Computed values

r²SCAN run on CuKF₄ (Cmc2₁, orthorhombic) finished: atomic volume = 13.9 Å3/atom
r²SCAN run on Li8Sb2O8(O2) (P-1) finished: density = 3.98 g/cm3, formation energy ΔEcp relative to the most competing phases = 57 meV atom⁻¹, cohesive energy per atom = 4.18 eV/atom
r²SCAN run on Cs3SbF6 (R3) finished: E_f = -2.80 eV/atom
r²SCAN run on ThCr2Si2-type KNi2Se2 (I4/mmm) finished: atomic volume = 20.2 Å3/atom; vs experiment: volume = 20.49 Å³/atom (diffraction)